NbTi3Si8 [Pmm2], +1% uniaxial strain along [100]
functional: PET-OMat-S (machine-learned potential)
volume: 14.6 Å³/atom

calcite-type manganous carbonate
functional: SevenNet-0 (machine-learned potential)
remark: not the ground state
volume: 10.8 Å³/atom
expt.: volume 10.29 Å³/atom (295 K, diffraction)

orthorhombic Al3P2As [Imm2], [001] axis strained uniaxially by -0.75%
functional: PBEsol
volume: 21.2 Å³/atom

trigonal GaGe2SbTe5 [P3m1]
functional: r2SCAN+rVV10
volume: 28.2 Å³/atom